DFT results

Task: estimate the rev-vdW-DF2 result for Sn2SeS (Pmc21).
Answer: enthalpy of formation -0.50 eV per atom

In experiments on BiSI (Pnma), the formation enthalpy is -120 kJ/mol (at 298 K, by electromotive force measurements).
Q: What does rev-vdW-DF2 give for demicheleite-(I) (BiSI)?
A: The enthalpy of formation is -0.45 eV per atom.

Q: What does DFT (r2SCAN) give for Tl4LiF5 (#87)?
A: The enthalpy of formation is -2.13 eV per atom.

Q: What does DFT (r2SCAN) give for Be7Rh4 (#187)?
A: The enthalpy of formation is -0.48 eV per atom.

Q: What does DFT (r2SCAN) give for CdCu2MgSb2 (#115)?
A: The enthalpy of formation is -0.18 eV per atom.

When WHgO4 (C2/c) is measured, the formation enthalpy is -937 kJ/mol (298 K).
Q: What does hybrid DFT (HSE06) give for WHgO4 (#15)?
A: The enthalpy of formation is -1.54 eV per atom.

Q: What does r2SCAN+rVV10 give for AlTl2NaF6 (#225)?
A: The enthalpy of formation is -3.02 eV per atom.

In the lab, Y2S3 (P21/m) shows a formation enthalpy of -1180 kJ/mol (298 K).
Task: estimate the DFT (r2SCAN) result for delta-Y2S3.
Answer: enthalpy of formation -2.40 eV per atom

Task: estimate the DFT (r2SCAN) result for Mg3Tb2Si3O12 (#142).
Answer: enthalpy of formation -3.31 eV per atom

Q: What does HSE06+D3 give for Pb3Sb2Se5Br2 (#164)?
A: The enthalpy of formation is -0.52 eV per atom.

Task: estimate the DFT (PBE) result for CuGeAs (#198).
Answer: enthalpy of formation 0.13 eV per atom

Q: What does DFT (r2SCAN) give for AlPt2SbO8 (#44)?
A: The enthalpy of formation is -1.47 eV per atom.

Task: estimate the DFT (r2SCAN) result for NdTc4Si2 (Cmmm).
Answer: enthalpy of formation -0.55 eV per atom

Task: estimate the DFT (r2SCAN) result for Rh7Yb4P6 (#229).
Answer: enthalpy of formation -1.11 eV per atom

Task: estimate the hybrid DFT (HSE06) result for BeTe (#216).
Answer: enthalpy of formation -0.50 eV per atom

Q: What does r2SCAN+rVV10 give for Bi2Ba (#63)?
A: The enthalpy of formation is -0.79 eV per atom.